When ZnCuO2 (P-4m2, no. 115) is calculated with GGA-PBE, the net magnetic moment is 0.23 μB/atom. When RuAgOS (R3m, no. 160) is calculated with r²SCAN, the net magnetic moment is 0.25 μB/atom. When MnFe2Al (I4/mmm) is calculated with DFT-LDA, the net magnetic moment is 0.00 μB/atom. When MnFe2Al (Fm-3m) is measured, the saturation moment per atom is 0.295 μB (spontaneous magnetisation). When Fe2Co2N (P4/mmm) (-1.6% biaxial strain in the (001) plane) is calculated with DFT-LDA, the net magnetic moment is 1.40 μB/atom.